Computed values

At the PBEsol level, Al$_2$CoNi$_5$ (space group I4/mmm) shows a volume of 10.9 Å³/atom.
At the r2SCANh level, MgSb$_4$Sr$_4$Zn (space group Cm) (biaxial ε$_∥$ = +1.5%, (001) plane) shows a calculated smallest direct gap of 1.413 eV.
According to HSE06+D3(BJ), C$_{18}$H$_8$N$_4$Te$_2$ (space group C2/m) (biaxial ε$_∥$ = +2%, (001) plane) has a volume of 11.2 Å³/atom.
According to r2SCAN, Nb3Ru4In (space group R-3m) has a lattice constant a of 4.472 Å, a lattice constant c of 22.00 Å, a density of 10.43 g/cm³, a mean distance to the nearest neighbour of 2.694 Å, a shortest distance from Nb to its first shell of neighbours of 2.665 Å and a longest distance from Nb to its first shell of neighbours of 3.179 Å.
According to PBEsol, Mg$_3$Se$_2$Te$_4$Zn$_3$ (space group P3m1) has a volume of 28.3 Å³/atom.
According to PBEsol+DMFT, Ge$_2$MoZr$_2$ (space group P4/mbm) ((100) in-plane biaxial strain of +3%, no out-of-plane cell relaxation) has a largest lasting moment of a d shell in the paramagnet of 0.094 μB, a largest instantaneous moment of a d shell of 1.754 μB and a mass enhancement of the quasiparticles of 1.068.
According to r2SCAN, MgPb$_4$S$_5$ (space group I4) has a hole mass (harmonic mean over directions) of 0.338 m_e.
At the LDA level, CaN$_2$O$_8$Zr (space group P$\bar{3}$) (remark: doubtful) shows a mean electron mass of 4.74 m_e.
Measurements on Cu2ZnSiS4 (Pmn21) find a = 7.437, b = 6.4, c = 6.139 Å (single crystal, 296 K, single-crystal X-ray diffraction, on the paper's own axes). Measurements on unstrained Cu2ZnSiS4 (orthorhombic, Pmn21) find a density of 3.964 g/cm³ (calculated from X-ray cell). At the r2SCAN level, orthorhombic copper zinc silicon sulfide ([010] axis strained uniaxially by +3%) shows a lattice constant a of 7.223 Å, a lattice constant b of 6.602 Å, a lattice constant c of 6.080 Å, a density of 3.995 g/cm³, a mean distance to the nearest neighbour of 2.206 Å and a shortest distance from Si to its first shell of neighbours of 2.145 Å.
At the PBEsol level, InNbPt (space group P$\bar{6}$2m) shows an energy of formation of -0.32 eV/atom.
At the PBEsol level, AuCo$_2$CuPt$_4$ (space group P4mm) (biaxial ε$_∥$ = -3%, (110) plane) shows a lattice constant a of 2.728 Å, a lattice constant c of 14.51 Å, a density of 17.85 g/cm³, a mean distance to the nearest neighbour of 2.548 Å, a shortest distance from Au to its first shell of neighbours of 2.728 Å and a longest distance from Au to its first shell of neighbours of 2.891 Å.
At the PBEsol level, NpSi2 (space group C2/c) (+4.5% biaxial strain in the (001) plane, other dimensions held) shows a mean distance to the nearest neighbour of 2.578 Å, a shortest distance from Np to its first shell of neighbours of 3.081 Å and a longest distance from Np to its first shell of neighbours of 3.110 Å.
According to r2SCAN, AgAsF$_4$ (space group Pmn2$_1$) (cell parameters taken from AgSbF$_4$) (remark: doubtful) has a hole mass (harmonic mean over directions) of 3.980 m_e.
According to r2SCAN, HgMgSe$_3$TeZn$_2$ (space group Cm) (ordered Cm structure with 50% unlike-atom pairs) has a volume of 26.6 Å³/atom.
According to vdW-DF-C09, Al$_2$B$_2$InPSb$_4$ (space group Imm2) (remark: doubtful) has a mean electron mass of 0.19 m_e.
At the MACE-MPA-0 (machine-learned potential) level, Y4ScSb5 (space group I4/m) (remark: without LO-TO splitting) shows a top optical phonon of 179 cm-1.
According to HSE06, Ba2AgSbO6 (space group I4/m) (remark: doubtful: two programs disagree under PBEsol) has a hole mass (harmonic mean over directions) of 2.075 m_e.
At the r2SCAN level, Al$_5$AsP$_2$Sb$_2$ (space group I$\bar{4}$m2) shows a density of 3.521 g/cm³, a mean distance to the nearest neighbour of 2.486 Å, a lattice constant a of 4.099 Å, a lattice constant c of 28.93 Å and a mean distance from the Al site to its 4 nearest neighbours of 2.512 Å.
According to PET-OMat-S (machine-learned potential), CoSi$_2$TaZr (space group C2/m) has a bulk modulus of 178 GPa.
According to PBEsol, AgHgLiSe$_4$Si (space group Pc) has a volume of 24.5 Å³/atom.
At the r2SCAN level, AcRuCoO6 (space group P312) (-1% biaxial strain in the (10-10) plane) shows a lattice constant c of 5.257 Å, a density of 6.875 g/cm³, a mean distance to the nearest neighbour of 1.946 Å, a shortest distance from Ru to its first shell of neighbours of 1.923 Å, a longest distance from Ru to its first shell of neighbours of 1.929 Å and a strain normal to the (10-10) plane of 0.946 %.
According to PBEsol, Pb$_3$Te$_4$Zn (space group R$\bar{3}$m) has an elastic constant C44 of 18.62 GPa, a Poisson's ratio (Hill average) of 0.399, a longitudinal speed of sound in a polycrystal of 2.757 km/s, a transverse speed of sound in a polycrystal of 1.130 km/s and an elastic Debye temperature of 121.9 K.
At the PBEsol level, Au$_3$Cr$_5$ (space group P4/mmm) (remark: doubtful) shows a density of 12.38 g/cm³, a mean distance to the nearest neighbour of 2.560 Å, a lattice constant a of 3.033 Å, a lattice constant c of 12.41 Å and a mean distance from the Cr site to its first shell of neighbours of 2.782 Å.
At the PBEsol level, MgMnNb$_6$ (space group Pm$\bar{3}$) ([111] axis strained uniaxially by -2.4%) shows a volume of 16.7 Å³/atom.